Calculated properties

* trigonal MnTaNb (P3m1): DFT (LDA) (remark: doubtful: it includes the strain energy of another functional's geometry) ΔEf 0.04 eV/atom
* monoclinic Ni3AuZn (C2/c): DFT-PBEsol ΔEf -0.06 eV/atom
* hexagonal Ta6GaSi (P-6m2): PET-OMAD-S (machine-learned potential) volume 16.7 Å³ per atom
* URhAl (P-62m), +1.5% uniaxial strain along [0001]: optB88-vdW net magnetic moment μ 0.63 μB per atom; vs measured: unstrained URhAl (P-62m): saturation moment per atom = 0.35 μB (single crystal, 2 K, SQUID magnetometry)
* tetragonal Co3Ni (I4/mmm), pressure: 2 GPa: PBEsol+DMFT calculated VBM–CBM gap 0.00 eV
* orthorhombic Sr2InBi5 (Cmmm), [100]–[010] shear strain: +4.5%: r2SCAN+SOC calculated VBM–CBM gap 0.00 eV
* tetragonal V2Se (P4/nmm), uniaxial strain ε = +0.8% along [001]: rev-vdW-DF2 volume 15.8 Å³ per atom
* rhombohedral Pr2CoCrO6 (R-3): DFT-PBEsol ρ 7.543 g/cm3, average nearest-neighbour interatomic distance 2.002 Å, cell length a 5.413 Å, c lattice constant 12.72 Å, mean distance d_avg of the 9 nearest atoms from the Pr site 2.543 Å